compound	space group	system	theory	volume per atom [Å³/atom]	measured
In$_2$Al$_2$AsSb$_3$	Pmm2	-	SevenNet-l3i5 (machine-learned potential)	31.4	-
Sb$_6$Al$_2$N$_7$P	Cm	-	PET-OMat-S (machine-learned potential)	17.0	-
Ga3AlN4	C2/m	-	PET-OMat-S (machine-learned potential)	9.4	-
B2 TiRu	Pm-3m	-	r2SCAN+rVV10	14.4	volume = 14.47 Å³/atom (diffraction)
LaYLu$_2$O$_6$	Pm	+1% uniaxial strain along [100]	DFT (PBEsol)	13.7	-
O3-type sodium cobalt oxide	-	-1.5% uniaxial strain along [0001]	DFT-LDA	8.9	-
ScCdInO$_4$	Imma	+1.5% uniaxial strain along [100]	MACE-MPA-0 (machine-learned potential)	14.0	-
Pb$_2$ZrSnO$_6$	Fm$\bar{3}$m	-	DFT (PBEsol)	13.9	-
WCO$_4$	F$\bar{4}$3m	at 1.5 GPa	MACE-MPA-0 (machine-learned potential)	17.6	-
Tb$_2$Tl$_2$V$_2$O$_7$	P$\bar{3}$m1	-	PBE+U	17.2	-
HfTiO4	I-4m2	at 6 GPa	PET-OMAD-S (machine-learned potential)	12.2	-
anatase (titanium(IV) oxide)	-	-0.5% biaxial strain in the (110) plane	PET-OMAD-S (machine-learned potential)	11.2	unstrained TiO2 (I41/amd): volume = 11.17 Å³/atom (diffraction)
ordered GeSe$_{0.5}$Te$_{0.5}$	P4/mmm	at 1.5 GPa	AM05	23.2	-
ZnSiO$_3$ (zinc metasilicate)	Imm2	started as Imm2	rigid-ion Morse (force field)	9.1	ZnSiO3 (C2/c): volume = 11.05 Å³/atom (diffraction)
La$_2$AlLuO$_6$	Pm	-	DFT (PBE)	16.8	-
FePd3Cu3Al	P-4m2	-	EAM (force field)	13.7	-